| Crystal | Symmetry | System | measured | Method | Remark | Result |
|---|---|---|---|---|---|---|
| rhombohedral ordered In$_{0.5}$Al$_{0.5}$P$_{0.5}$As$_{0.5}$ | R3m | - | - | PBE+D3 | - | calculated maximum bandgap in the neighbourhood of the Fermi energy 0.948 eV; calculated HOMO-LUMO gap 0.948 eV |
| triclinic CaFeP$_2$O$_7$ | P-1 | neutral O vacancy (VO) (site 7 of 7), 44 atoms per supercell | - | DFT (PBEsol) | - | calculated maximum bandgap in the neighbourhood of the Fermi energy 0.413 eV; calculated HOMO-LUMO gap 0.232 eV |
| beta-Si$_3$N$_4$ | - | O atom occupying a N lattice site (ON) (site 2 of 2), 1 out of 16 | undoped Si3N4 (amorphous): band gap 5.0 eV (298 K) | DFT (LDA) | - | calculated maximum bandgap in the neighbourhood of the Fermi energy 3.435 eV; calculated HOMO-LUMO gap 0.000 eV |
| rhombohedral Ag$_5$O$_6$I | R-3c | neutral O self-interstitial ($\mathrm{O_{i}}$), 24 atoms per supercell | undoped Ag5O6I (R-3c): band gap 1.4 eV (optical) | DFT (LDA) | - | calculated maximum bandgap in the neighbourhood of the Fermi energy 0.289 eV; calculated HOMO-LUMO gap 0.000 eV |
| Ga3AlP2As2 | P3m1 | neutral Al interstitial, 32-atom cell | - | PBE+D3 | - | calculated maximum bandgap in the neighbourhood of the Fermi energy 0.907 eV; calculated HOMO-LUMO gap 0.000 eV |
| rhombohedral ordered CdSe$_{0.5}$Te$_{0.5}$ | R3m | - | - | PBE0 | - | calculated maximum bandgap in the neighbourhood of the Fermi energy 1.963 eV; calculated HOMO-LUMO gap 1.963 eV |
| rhombohedral ordered CdGe$_{0.5}$Si$_{0.5}$O$_3$ | R3 | - | - | hybrid DFT (HSE06) | - | calculated maximum bandgap in the neighbourhood of the Fermi energy 3.811 eV; calculated HOMO-LUMO gap 3.811 eV |
| trigonal CdZn$_2$S$_2$Se | P3m1 | - | - | DFT (PBEsol) | - | calculated maximum bandgap in the neighbourhood of the Fermi energy 1.139 eV; calculated HOMO-LUMO gap 1.139 eV |
| kieserite-type MgH$_2$SeO$_5$ | - | Zn atom occupying a Mg lattice site (ZnMg), 1 out of 4 | - | DFT (PBE) | - | calculated maximum bandgap in the neighbourhood of the Fermi energy 3.535 eV; calculated HOMO-LUMO gap 3.535 eV |
| α-BiB$_3$O$_6$ | - | neutral O vacancy (VO) (site 1 of 3), 30 atoms per supercell | undoped BiB3O6 (C2): band gap 4.55 eV (single crystal) | PBEsol0 | - | calculated maximum bandgap in the neighbourhood of the Fermi energy 4.700 eV; calculated HOMO-LUMO gap 4.700 eV |
| SiPCl | P1 | - | - | PBE+D3(BJ) | - | calculated maximum bandgap in the neighbourhood of the Fermi energy 0.671 eV; calculated HOMO-LUMO gap 0.671 eV |
| hexagonal Li$_8$TiO$_6$ | P6$_3$cm | neutral interstitial F ($\mathrm{F_{i}}$), 30 atoms per supercell | - | PBE0 | doubtful | calculated maximum bandgap in the neighbourhood of the Fermi energy 4.005 eV |